Calculated properties

Calculations on r-BN (space group R3m) with B3LYP yield a calculated band-gap energy of 5.81 eV. As measured, it has an optical gap of 5.95 eV (3-layer polytype, 8 K, micro-photoluminescence).